With r²SCAN, we obtain for Ca<sub>5</sub>Al<sub>2</sub>Si<sub>3</sub>O<sub>14</sub> (P1, #1) a cell volume per atom of 13 Å³/atom.
With r²SCAN+rVV10, we obtain for Ag<sub>2</sub>ZrTe<sub>3</sub> (C2/m, #12) a cell volume per atom of 28 Å³/atom.
Calculations on Tl2CdBr8 (C2/m) with r²SCAN+rVV10 yield a cell volume per atom of 31 Å³/atom.
With r²SCAN, we obtain for Y2Ni5Si3 (Ibam) a cell volume per atom of 15 Å³/atom.
With r²SCAN, we obtain for Ti<sub>2</sub>Rh<sub>6</sub>B (Fm-3m, #225) a cell volume per atom of 13 Å³/atom.
With r²SCAN, we obtain for Mg4SiS6 (Cc) a cell volume per atom of 22 Å³/atom.
With r²SCAN+rVV10, we obtain for Ca<sub>2</sub>Cu<sub>6</sub>P<sub>5</sub> (I4/mmm, #139) a cell volume per atom of 15 Å³/atom.
Calculations on W<sub>31</sub>Ga (Fm-3m, #225) with r²SCAN yield a cell volume per atom of 16 Å³/atom.
Calculations on M'-YTaO4 (P2/c) with r²SCAN+rVV10 yield a cell volume per atom of 12 Å³/atom. Experiment gives YTaO4 (P2/c) a volume of 12.22 Å³/atom (diffraction).
With r²SCAN+rVV10, we obtain for AuInSe<sub>2</sub> (R-3m, #166) a cell volume per atom of 27 Å³/atom.
Calculations on Zn<sub>8</sub>PbGe<sub>3</sub>Si<sub>4</sub>P<sub>16</sub> (I-4, #82) with r²SCANh yield a cell volume per atom of 20 Å³/atom.
With r²SCAN, we obtain for Er<sub>3</sub>NiCu<sub>2</sub>Al<sub>3</sub> (P-62m, #189) a cell volume per atom of 18 Å³/atom.
With r²SCAN+rVV10, we obtain for LiScTe<sub>2</sub> (P-3m1, #164) a cell volume per atom of 26 Å³/atom.
With r²SCAN+rVV10, we obtain for Ag<sub>3</sub>BiSe<sub>3</sub> (R3c, #161) a cell volume per atom of 24 Å³/atom.
Calculations on Pb8Ti15GeO48 (Cm) with B3LYP yield a cell volume per atom of 12 Å³/atom.
With r²SCAN, we obtain for Y<sub>2</sub>Co<sub>5</sub>B<sub>4</sub> (Fmmm, #69) a cell volume per atom of 11 Å³/atom.
With r²SCAN, we obtain for Ca<sub>4</sub>PtGa<sub>3</sub> (Amm2, #38) a cell volume per atom of 25 Å³/atom.
With r²SCAN+rVV10, we obtain for NaSb (P2<sub>1</sub>/c, #14) a cell volume per atom of 29 Å³/atom. Measurements on it find a volume of 29.80 Å³/atom (diffraction).
Calculations on tetragonal Heusler Rh<sub>2</sub>FeSn with r²SCAN yield a cell volume per atom of 15 Å³/atom.
With revTPSS, we obtain for Y4CoGa12 (Im-3m) a cell volume per atom of 18 Å³/atom.
Calculations on Zr<sub>4</sub>AlC<sub>2</sub> (Cmcm, #63) with GGA-PBEsol yield a cell volume per atom of 16 Å³/atom.
With r²SCAN+rVV10, we obtain for SbTe (P-3m1) a cell volume per atom of 32 Å³/atom.
Calculations on La<sub>2</sub>O<sub>2</sub>Te (lanthanum oxytelluride) (I4/mmm, #139) with r²SCAN yield a cell volume per atom of 22 Å³/atom. Measurements on it find a volume of 22.13 Å³/atom (diffraction).
With HSE, we obtain for BaTa<sub>2</sub>V<sub>2</sub>O<sub>11</sub> (R-3m, #166) a cell volume per atom of 16 Å³/atom.
Calculations on BaTiN₂ (No. 129) with r²SCAN yield a cell volume per atom of 16 Å³/atom.
With HSEsol, we obtain for CuZn<sub>2</sub>AlTe<sub>4</sub> (I-42m, #121) a cell volume per atom of 27 Å³/atom.
Calculations on Zr<sub>2</sub>TiSi<sub>2</sub> (P4/mbm, #127) with r²SCAN yield a cell volume per atom of 18 Å³/atom.
Calculations on omega-zirconium (treated as non-magnetic) with r²SCAN yield a cell volume per atom of 23 Å³/atom. As measured, Zr (Im-3m) has a volume of 23.72 Å³/atom (diffraction).
Calculations on FeMo<sub>7</sub>S<sub>16</sub> (P-6m2, #187) with r²SCAN+rVV10 yield a cell volume per atom of 18 Å³/atom.
With r²SCAN, we obtain for Hg<sub>2</sub>CdSeS<sub>2</sub> (Cm, #8) a cell volume per atom of 27 Å³/atom.
With r²SCAN+U, we obtain for Cu<sub>4</sub>Al<sub>7</sub>SiO<sub>16</sub> (P2/m, #10) a cell volume per atom of 9 Å³/atom.
With r²SCAN, we obtain for AcPtAl (P2<sub>1</sub>3, #198) a cell volume per atom of 26 Å³/atom.